Calculated properties

inverse spinel NiFe2O4 (Imma), neutral vacancy on the O sublattice (V_O) (next to 2 Fe and 2 Ni), supercell size: 28 atoms
functional: HSE06
remark: doubtful
calculated widest gap near the Fermi level: 0.899 eV

tetragonal GeS2 (P4_2/nmc), substitutional Cd on the Ge site (Cd_Ge), 1 out of 8
functional: rev-vdW-DF2
calculated widest gap near the Fermi level: 0.892 eV
calculated gap between filled and empty levels: 0.000 eV
measured: undoped GeS2 (amorphous): optical gap 3.15 eV

monoclinic Ti5Pt5Ge3Si2 (Cm)
functional: HSE06
calculated widest gap near the Fermi level: 1.656 eV
calculated gap between filled and empty levels: 1.656 eV

CdGeP2 chalcopyrite, substitutional Sc on the Cd site (Sc_Cd), 1 out of 8
functional: DD-r2SCANH
calculated widest gap near the Fermi level: 1.195 eV
calculated gap between filled and empty levels: 0.000 eV
net spin moment of the cell: 0.988 μB
largest spin moment on one atom: 0.298 μB
measured: undoped CdGeP2 (I-42d): band gap 1.72 eV